{"formula": "RbScTe2", "sg": "R-3m, No. 166", "xc": "AM05", "θD from the mean sound velocity [K]": 200.1}
{"formula": "TlVF6", "sg": "R-3", "xc": "PBEsol", "remark": "doubtful", "formation energy [eV/atom]": -2.56}
{"formula": "halite (NaCl)", "case": "+0.75% biaxial strain in the (110) plane", "xc": "PBEsol", "computed electronic band gap [eV]": 4.93, "experiment": "unstrained NaCl (cubic, Fm-3m): band gap = 8.8 eV"}
{"formula": "Zr4FePdP2", "sg": "Pm, No. 6", "xc": "PET-OMat-S (machine-learned potential)", "lowest Γ-point phonon frequency excluding acoustic modes (imaginary reported as negative) [cm⁻¹]": 101.5}
{"formula": "ScCl3", "sg": "P2_1/c, No. 14", "case": "at 8 GPa", "xc": "LDA", "hole effective mass (harmonic mean over directions) [m0]": 0.852}
{"formula": "TaNbCo4Mo2", "sg": "P-4m2", "case": "+1.5% biaxial strain in the (001) plane", "xc": "LAK", "DOS within ~0.2 eV of EF [states/eV per atom]": 1.301}
{"formula": "LaY2Co2B2O3", "sg": "I4/mmm, No. 139", "case": "-0.5% biaxial strain in the (001) plane", "xc": "r2SCAN", "out-of-plane strain normal to (001) [%]": 0.583}
{"formula": "Na2PdS2", "sg": "Cmc2_1, No. 36", "xc": "PBEsol", "hole effective mass (harmonic mean over directions) [m0]": 1.719}
{"formula": "BaTiAs2", "sg": "Cmcm, No. 63", "xc": "r2SCAN", "lattice constant a [Å]": 4.462, "lattice parameter b [Å]": 18.48, "c [Å]": 5.151, "D_calc [g/cm³]": 5.240, "average nearest-neighbor distance [Å]": 2.679}
{"formula": "Na3TaF8", "sg": "C2/c", "case": "at 6 GPa", "xc": "PET-OMat-S+D3(BJ) (machine-learned potential)", "cell volume per atom [Å3/atom]": 11.3, "experiment": "Na3TaF8 (C2/c) at ambient pressure: volume = 12.28 Å³/atom (153 K, diffraction)"}
{"formula": "Pd3Ga", "sg": "P6_3/mmc, No. 194", "case": "on the lattice of Pd3Al", "xc": "OFR2", "DOS within ~0.2 eV of EF [states/eV per atom]": 0.867}
{"formula": "AgCu5", "sg": "P-3m1, No. 164", "xc": "TM", "remark": "doubtful: it includes the strain energy of another functional's geometry", "formation energy [eV/atom]": 0.09}